Calculated properties

Crystal & Symmetry & System & Theory & Remark & Work function [eV] & experiment \\
\hline
(1 0 0)-oriented orthorhombic MnTiSi$_2$ surface & Pmn2$_1$ & 7.5 Å slab & PBEsol & - & 4.49 & - \\
rock-salt SnSb & Fm-3m & (110) surface, 8.6 Å film & PBEsol & - & 4.68 & - \\
(0 1 0)-oriented orthorhombic NbWO$_4$ surface & Cmmm & 10.6 Å slab & PBE & - & 4.75 & - \\
Co$_2$CaAs$_2$ & - & (101) thin film, ~7 Å thick, indexed on the ordered crystal's axes, outermost As replaced by Sb & SCAN & - & 4.52 & - \\
FeAsS & P21/c & (001) surface, 5.3 Å film & PBE & doubtful & 4.88 & - \\
(0 1 0)-oriented orthorhombic InCa$_2$ surface & Pnma & 5.3 Å slab & PBEsol & - & 2.87 & - \\
TiNbRu2 & - & (110) film, about 9 Å thick & PBE & - & 4.42 & - \\
hexagonal TaSe$_2$ & P6$_3$/mmc & 2D sheet, 3L & PBE+D3(BJ) & - & 5.41 & TaSe2 (P63/mmc): work function = 5.5 eV (film, 4 layers, in-situ ultraviolet photoemission) \\
CoSi$_2$ & - & (110) thin film, ~9 Å thick & r2SCAN & - & 4.96 & - \\
Ta2Nb2C3 & R3m & (11-20) surface, 7.8 Å film & PBE & - & 3.86 & - \\
(1 1 0)-oriented monoclinic MoWN surface & P2/m & 4.9 Å slab & r2SCAN & - & 4.64 & - \\
(11$\bar{2}$0)-oriented trigonal MoWN$_2$ surface & P3m1 & 4.4 Å slab & PBE & - & 3.37 & - \\
(11$\bar{2}$0)-oriented trigonal Al$_2$Co surface & P$\bar{3}$m1 & 6.9 Å slab & PBEsol & - & 4.16 & - \\
HfSrSe$_6$ & - & neutral Hf on the Sr site in a sheet, 32-site supercell & PBE & doubtful & 4.73 & - \\
PtHfSe$_2$Te$_2$ & - & Ti substituting for Hf in a sheet, 1 out of 6 & PBEsol & doubtful & 4.35 & - \\
(0 1 0)-oriented orthorhombic Al$_3$CoRhRu surface & Amm2 & 6.2 Å slab & PBEsol & - & 4.83 & - \\
(0 1 0)-oriented orthorhombic NbTaAsP surface & Imm2 & 6.8 Å slab & PBEsol & - & 4.77 & - \\
(1 0 0)-oriented orthorhombic NbFeO$_4$ surface & Cmmm & 13.0 Å slab & PBEsol & not the ground state & 5.90 & - \\
Sn & - & (110) thin film, ~10 Å thick & PBEsol & - & 4.25 & - \\
TiVC2 & R-3m & (10-10) surface, 3.5 Å film & PBE & - & 3.79 & - \\
(1 0 0)-oriented FeB-type TiSi surface & Pnma & 13.1 Å slab & PBE & - & 2.95 & - \\
TaVC2 & P4/mmm & (110) surface, 4.4 Å film & r2SCAN & - & 3.46 & - \\
Hf & - & (11-20) film, about 10 Å thick, with Nb for the outermost Hf & PBEsol & - & 4.00 & - \\
(11$\bar{2}$0)-oriented anti-CdI2-type Ti$_2$O surface & - & 4.5 Å slab & LDA & - & 3.52 & - \\
(0 1 0)-oriented orthorhombic PtIr$_3$ surface & Pmmn & 5.8 Å slab & PBEsol & - & 5.62 & - \\
Ni2Ge & P63/mmc & (11-20) surface, 7.9 Å film & revPBE & - & 4.51 & - \\
(10$\bar{1}$0)-oriented trigonal ZnCoTe$_2$ surface & P$\bar{3}$m1 & 3.6 Å slab & PBEsol & - & 4.36 & - \\
(1 0 0)-oriented tetragonal PtPd surface & P4/nmm & 8.2 Å slab & PBE & - & 5.06 & - \\
(0 0 1)-oriented monoclinic Ni$_3$Mg$_4$ surface & C2/m & 5.3 Å slab & PBEsol & - & 4.07 & - \\
ReSi & P213 & (001) surface, 4.8 Å film & PBEsol & - & 4.89 & - \\
(1 0 0)-oriented monoclinic TiHf$_2$N$_3$ surface & C2/m & 6.6 Å slab & PBEsol & - & 2.54 & - \\
Sn$_2$PbBaF$_8$ & - & neutral F vacancy (site 3 of 4) in a sheet, 24-site supercell & HSE03 & doubtful & 3.03 & - \\